Computed values

Compound; Symmetry; Case; Theory; Remark; Result; observed
Rh4CoNi5; C2/m; -; DFT (r2SCAN); -; "unit-cell parameter a 13.20 Å; b lattice parameter 3.665 Å; unit-cell edge length c 5.137 Å; theoretical density 10.46 g cm⁻³; mean nearest-neighbour (NN) spacing 2.539 Å; cell angle beta (conventional cell) 102.7 °"; -
(110)-oriented tetragonal PtRu2Ti3 surface; P4/mmm; t_film = 4.4 Å; DFT (r2SCAN); -; "mean nearest-neighbour (NN) spacing 2.493 Å; vertical distance between the film's topmost and bottommost nuclei 2.185 Å; closest atom–atom distance 2.458 Å"; -
α-sodium tetrahydroaluminate; -; -; DFT (LDA); doubtful: it includes the strain energy of another functional's geometry; formation enthalpy -0.23 eV atom⁻¹; formation enthalpy -27 kcal/mol (298 K, crystalline)
(100)-oriented orthorhombic Ga5P2AsSb2 surface; Imm2; t_film = 8.1 Å; DFT (r2SCAN); -; surface energy 0.64 J m-2; -
trigonal TiW2SiC4; P3m1; N_C defect (next to 4 W), site fraction 1/16; DFT (r2SCAN); -; "unit-cell parameter a 3.203 Å; unit-cell edge length c 10.97 Å; average bond length at the dopant site (4 nearest neighbors) 2.012 Å; relative change in mean atomic volume -0.341 %"; -
Hf2Pt9Ga; P4/mmm; neutral Hf vacancy, 24-atom cell; r2SCAN+SOC; -; density of states within about 0.4 eV of the Fermi energy 0.622 states/eV per atom; -
TaVRuAl; F-43m; (110) surface, 6.6 Å film; v2-sregTM; -; electron work function 4.68 eV; -
MnAt2; C2/m; neutral At vacancy, 36-atom cell, Mn-rich; r2SCAN+rVV10; -; defect formation energy 2.01 eV; -
tetragonal Mo2NbTa; P4/mmm; Hf_Ta defect, site fraction 1/8; DFT (r2SCAN); -; substitution energy 0.49 eV; -
RhCu2Al3; P-3m1; (11-20) surface, 8.4 Å film; DFT (r2SCAN); doubtful; density of states within about 0.2 eV of the Fermi energy 0.340 states/eV per atom; -
orthorhombic Al3MgBa2Ge4; C222; Pb_Al defect (5-fold site), site fraction 1/9; DFT (LDA); -; density of states within about 0.4 eV of the Fermi energy 0.326 states/eV per atom; -
(010)-oriented orthorhombic AgYSrSTe2 surface; Cmcm; t_film = 14.3 Å; DFT-PBEsol; -; surface energy 0.60 J m-2; -
monoclinic Hf2Se3Te; Pm; free-standing 2D crystal, 2 monolayers; HSE06+D3; -; "mean nearest-neighbour (NN) spacing 2.693 Å; distance between the outermost atomic planes 9.925 Å; average spacing between adjacent layers 6.555 Å"; -
orthorhombic AlCuRh; Fmmm; -; N12; doubtful: it relaxed to a cell whose proportions differ from the given one's by over 8%; mean atomic volume 14.7 Å³/atom; -
(100)-oriented monoclinic NiPd2F8 surface; C2/m; t_film = 13.4 Å; WC; "not the ground state; doubtful"; total magnetic moment per atom 0.16 μ_B/atom; -
(10-10)-oriented hexagonal Ni2W surface; P6/mmm; t_film = 3.5 Å; PBEsol+SOC; -; "density of states within about 0.2 eV of the Fermi energy 1.351 states/eV per atom; largest atomic spin magnetic moment 0.580 μ_B; maximum absolute local orbital moment 0.050 μ_B"; -
(10-10)-oriented hexagonal Al3AgSc3Ge2 surface; P-62m; t_film = 17.5 Å; hybrid DFT (HSE06); doubtful: it includes the strain energy of another functional's geometry; surface energy 1.15 J m-2; -
MgSn4ZnO6; Cm; sheet, 2 layers; MS0; -; calculated minimum direct band gap 1.702 eV; -
trigonal SnGeSi6; P3m1; Ge_Si^0 defect (site 4 of 6), 32-atom simulation cell, with respect to the elemental phases; DFT-PBEsol; -; defect formation energy -0.02 eV; -
tetragonal Zn3CdTe4; P-4m2; Sb_Te defect (next to 2 Cd and 2 Zn), site fraction 1/16; hybrid DFT (HSE06); -; "calculated largest energy gap near the Fermi level 1.502 eV; calculated occupied-unoccupied gap 0.000 eV"; -
tetragonal PdV; P4/nmm; -; MEAM (force field); doubtful: it relaxed to a cell whose proportions differ from the given one's by over 8%; lowest q = 0 optical phonon frequency ν_opt (minus sign if imaginary) 160.5 cm⁻¹; -
(10-11)-oriented rhombohedral Cr6Ti7 surface; R-3m; t_film = 4.1 Å; DFT-PBEsol; -; electron work function 3.74 eV; -
trigonal Bi2SrO6; P-31m; Ru_Bi defect, 12.5% Ru doping; DD-RSH-CAM; -; "calculated largest energy gap near the Fermi level 3.982 eV; calculated occupied-unoccupied gap 3.982 eV; cell spin magnetic moment 3 μ_B; largest atomic spin magnetic moment 2.012 μ_B"; undoped Bi2SrO6 (P-31m): optical gap 2.0 eV (diffuse reflectance)
hexagonal Co2Sc; P6_3/mmc; -; DFT (r2SCAN); -; mean atomic volume 13.8 Å³/atom; Co2Sc (Fd-3m): volume 13.63 Å³/atom (diffraction)
L12 Pd3Ti; -; Co_Pd defect, site fraction 1/24; r2SCAN+rVV10; -; substitution energy 0.87 eV; -
trigonal NiPtBa6; P-31c; -; r2SCAN+rVV10; -; density of states within about 0.4 eV of the Fermi energy 0.831 states/eV per atom; -
monoclinic Zn3Cd2MgTe6; Pm; Ga_Zn defect (site 3 of 3), site fraction 1/12; r2SCAN+D4; doubtful: it includes the strain energy of another functional's geometry; substitution energy 1.14 eV; -
tetragonal Zn2NiRh; P4/mmm; v_Zn^0 defect, periodic cell with 32 atoms; DFT-PBEsol; -; density of states within about 0.4 eV of the Fermi energy 0.674 states/eV per atom; -
rhombohedral GeSi3C; R-3m; C_Ge^0 defect, periodic cell with 40 atoms; DFT (r2SCAN); -; "average outward displacement of the defect's nearest neighbors -0.374 Å; maximum host-atom displacement 0.478 Å"; -
(100)-oriented tetragonal SnAgBaNaSe4 surface; I-4; t_film = 14.8 Å; PBEsol+D3(BJ)+SOC; -; surface energy 0.52 J m-2; -
cubic Zn4MnZr; F-43m; v_Mn^0 defect, periodic cell with 24 atoms; DFT (r2SCAN); doubtful; cell spin magnetic moment 4.541 μ_B; -
hexagonal ZrHfAsP; P-6m2; S_P defect, site fraction 1/8; DFT-PBEsol; -; substitution energy -0.23 eV; -